We ran r²SCAN+rVV10 on a neutral Ag vacancy in Ag2SiTeS2 (space group Imm2) (Ag-rich) and found that its formation energy is 0.50 eV.

When Pd$_2$ZrGa (space group Fm-3m) is calculated with r2SCAN meta-GGA, the ρ is 9.41 g/cc, the energy relative to the most stable decomposition products is 52 meV/atom, the atomization energy per atom is 4.92 eV atom⁻¹ and the DOS at E$_F$ is 0.65 per eV per atom.

When Mn3GaC (space group Pm-3m) is calculated with r²SCAN+rVV10, the maximum on-site magnetic moment is 3.04 Bohr magnetons, the magnetic polarization J is 0.00 T, the abs((N_↑ − N_↓)/(N_↑ + N_↓)) at E$_F$ is 0.00 % and the E(lowest non-FM order) − E(FM) is -15 meV per magnetic atom. Experimentally, Mn3GaC (Pm-3m) has an ordered moment of 1.8 μB (for Mn, in the antiferromagnetic state, by neutron diffraction) and a saturation moment per atom of 0.6622 μB (powder, in a saturating field, 4.2 K, high-field magnetisation).

We ran r2SCAN meta-GGA on Pd2Al5 (space group C2/c) and found that its average volume per atom is 15.9 Å³/atom.

We ran r²SCAN, with faces that a learned potential relaxed and DFT didn't on BaCu$_2$Sb$_2$ (space group P4/nmm) (face: (0 0 1)) and found that its energy of formation of a 5 nm nanocrystal based on surface slabs optimised with an ML potential instead of DFT is -0.397 eV atom⁻¹.

When Ag$_2$CdSnTe$_3$S (space group Cm) is calculated with HSE06 hybrid DFT, the valence band complexity factor N$_v$*K* from HSE06 is 1.1, the smallest eigenvalue of the HSE06 hole effective mass tensor is 0.17 m_0, the HSE06 hole effective mass along the heaviest direction is 2.07 m_0, the HSE06 minimum direct VB1–VB2 splitting near the VBM is 0.11 eV, the assured p-type complexity factor at the HSE06 level is 1.1 and the assured valence-band density of states effective mass at the HSE06 level is 0.41 m_0.

We ran r2SCAN meta-GGA on a (301)-oriented surface of CaCu$_3$Ir$_4$O$_{12}$ (space group Im-3) and found that its E$_{surf}$ is 1.45 J m-2.

When Ga$_2$TeS$_2$ (space group I4$_1$md) is calculated with r2SCAN meta-GGA, the average volume per atom is 26.1 Å³/atom.

When SrMg$_3$Cd$_{12}$Te$_{16}$ (space group I-43m) is calculated with HSEsol, the average volume per atom is 34.6 Å³/atom.

When a (101)-oriented surface of chalcopyrite silver aluminum telluride is calculated with r²SCAN+rVV10, the E$_{surf}$ is 0.45 J m-2.

When HoSc(BO$_3$)$_2$ (space group R-3) is calculated with HSE06 hybrid DFT (remark: without spin-orbit coupling), the HSE06 Fermi surface complexity factor for electrons is 2.8, the HSE06 conduction-band effective mass in the light-mass direction is 1.61 m_0, the largest principal electron effective mass (HSE06) is 1.93 m_0, the smallest HSE06-calculated vertical energy difference between the electron band and the next band near the CB edge is 0.38 eV, the assured electron complexity factor (HSE06) is 2.8 and the assured HSE06 electron DOS effective mass is 3.35 m_0.

We ran r2SCAN meta-GGA on a neutral vacancy on the S sublattice in Sr$_8$Ga$_{16}$S$_{31}$ (space group P1) (S-rich) and found that its formation energy is 2.04 eV.

We ran RPBE on the (001) surface of Ti4NbN4 (space group I4/m) (remark: on (001), O next to Ti, H to N) and found that its E$_{ads}$(dissociated H$_2$O, adjacent fragments, RPBE) is 0.12 eV.

When a (001)-oriented surface of Y$_2$Co$_2$Al (space group Immm) is calculated with r2SCAN meta-GGA, the E$_{surf}$ is 1.12 J m-2.

We ran r2SCAN meta-GGA on a (011)-oriented surface of W$_2$FeB$_2$ (space group Immm) and found that its electron work function is 4.23 eV.

When Ag$_2$CdSnSe$_2$S$_2$ (space group C2) is calculated with HSE06 hybrid DFT, the valence band complexity factor N$_v$*K* from HSE06 is 1.0, the smallest eigenvalue of the HSE06 hole effective mass tensor is 0.78 m_0, the HSE06 hole effective mass along the heaviest direction is 0.88 m_0, the HSE06 minimum direct VB1–VB2 splitting near the VBM is 0.05 eV, the assured p-type complexity factor at the HSE06 level is 1.0 and the assured valence-band density of states effective mass at the HSE06 level is 0.84 m_0.

When the (130) surface of Ti4AlN2 (space group Cmcm) is calculated with r2SCAN meta-GGA, the E$_{surf}$ is 1.85 J m-2.

We ran r²SCAN+rVV10 on half-Heusler HfCoBi (space group F-43m) and found that its elastic shear modulus is 76 GPa and its E-modulus is 193 GPa.

We ran r2SCAN meta-GGA on Y3Zr5N8 (space group R-3m) and found that its formation enthalpy is -1.95 eV atom⁻¹.

When PrAsTe (space group Pnma) is calculated with r²SCAN+rVV10, the formation enthalpy is -1.44 eV atom⁻¹.

When NiRh$_3$ (space group I4/mmm) is calculated with r2SCAN meta-GGA, the maximum on-site magnetic moment is 0.96 Bohr magnetons, the magnetic polarization J is 0.39 T, the abs((N_↑ − N_↓)/(N_↑ + N_↓)) at E$_F$ is 32 % and the E(lowest non-FM order) − E(FM) is 66 meV per magnetic atom.

We ran r2SCAN meta-GGA on a (023)-oriented surface of Hf$_3$PtN (space group Cmcm) and found that its electron work function is 4.04 eV.

We ran r²SCAN+rVV10 on Ca4FeNi2C5 (space group C2/m) and found that its net magnetic moment μ is 0.00 μB/atom.

We ran DFT-LDA on TiWRe2 (space group Fm-3m) and found that its compression modulus is 323 GPa.